First-principles data

CoPd6Cu (Fm-3m) was studied in DFT-r2SCAN, where its volume per atom equals 14.2 A^3/atom.
Bi3Se2S2 (C2/m) was studied in DFT-PBEsol, where its volume per atom equals 29.3 A^3/atom.
Mg2Al2Se4S (P3m1, No. 156) was studied in r²SCAN+rVV10, where its volume per atom equals 22.6 A^3/atom.
Within DFT-r2SCAN, V3C (P6322) is found to have a volume per atom of 11.7 A^3/atom.
Within DFT-r2SCAN, tetragonal PtS is found to have a volume per atom of 18.7 A^3/atom. In the lab, it shows a volume of 18.36 Å³/atom (diffraction).
Within DFT-r2SCAN, ordered NbW2.5Mo2.5 (C2/m, No. 12) is found to have a volume per atom of 16.1 A^3/atom.
the copper scandium oxide Cu3ScO6 (Cmmm, No. 65) was studied in DFT-r2SCAN, where its volume per atom equals 10.1 A^3/atom.
Ta5Ge3B (P63/mcm) was studied in r²SCAN+rVV10, where its volume per atom equals 15.0 A^3/atom.
the magnesium tin niobium oxide Mg15SnNb32O96 (C2, No. 5) was studied in DFT-r2SCAN, where its volume per atom equals 11.5 A^3/atom.
Within r²SCAN+U, Sr16BiCo7Nb8O48 (P-1) is found to have a volume per atom of 12.7 A^3/atom.
Within DFT-r2SCAN, Zr2Cu2Ga3 (Cmcm) is found to have a volume per atom of 16.3 A^3/atom.
Within DFT-HSE06, the magnesium tin fluoride Mg2SnF6 (P-31m, No. 162) is found to have a volume per atom of 13.8 A^3/atom.
Within DFT-r2SCAN, CuGeAsTe (Pca21, No. 29) is found to have a volume per atom of 24.3 A^3/atom.
tetradymite-type Bi2Te2Se (R-3m) was studied in rev-vdW-DF2, where its volume per atom equals 32.9 A^3/atom.
Within r²SCAN+rVV10, C6O3N6 (P63/m) is found to have a volume per atom of 12.6 A^3/atom.
Within DFT-r2SCAN, Hg3O2Cl2 (P21/c, No. 14) is found to have a volume per atom of 19.8 A^3/atom. When it is measured, the volume is 19.60 Å³/atom (diffraction).
intermetallic Ni4Cu4Zn (I4/mmm, No. 139) was studied in DFT-r2SCAN, where its volume per atom equals 11.1 A^3/atom.
La2MgPtO6 (P21/c) was studied in DFT-r2SCAN, where its volume per atom equals 12.5 A^3/atom.
Within r²SCAN+rVV10, the zinc beryllium telluride ZnBe3Te4 (I-42m, No. 121) is found to have a volume per atom of 23.8 A^3/atom.
Pd8As2Te (C2/m, No. 12) was studied in DFT-r2SCAN, where its volume per atom equals 16.1 A^3/atom.
InSbSe3 (Pnma, No. 62) was studied in HSE06+D3, where its volume per atom equals 25.5 A^3/atom.
NiIn15Te8S16 (Cm) was studied in HSEsol, where its volume per atom equals 30.9 A^3/atom.
ZnIn2GeN4 (I-42m, No. 121) was studied in HSE06+D3, where its volume per atom equals 13.0 A^3/atom.
the barium copper antimonide BaCu2Sb2 (I4/mmm, No. 139) was studied in DFT-r2SCAN, where its volume per atom equals 23.8 A^3/atom.
Within r²SCAN+rVV10, KAg2AsSe4 (I-42m, No. 121) is found to have a volume per atom of 26.3 A^3/atom.
Within r²SCAN+rVV10, LaGe (Pnma) is found to have a volume per atom of 26.6 A^3/atom. Experimentally, LaGe (Cmcm) has a volume of 26.46 Å³/atom (diffraction).
the osmium niobium nitride OsNb15N16 (Fmm2, No. 42) was studied in DFT-r2SCAN, where its volume per atom equals 10.7 A^3/atom.
Ag3SbS4 (Pmn21, No. 31) was studied in r²SCANh, where its volume per atom equals 24.2 A^3/atom.
the titanium nitride Ti3N2 (C2/m, No. 12) was studied in DFT-r2SCAN, where its volume per atom equals 11.2 A^3/atom.
Within DFT-PBEsol, intermetallic Tb2NiRh2 (Cmce, No. 64) is found to have a volume per atom of 18.4 A^3/atom.
RbAg3Te2 (C2/m) was studied in r²SCANh, where its volume per atom equals 29.1 A^3/atom. In the lab, it shows a volume of 28.47 Å³/atom (diffraction).
Within DFT-r2SCAN, intermetallic Sc3Ga (P63/mmc, No. 194) is found to have a volume per atom of 21.1 A^3/atom.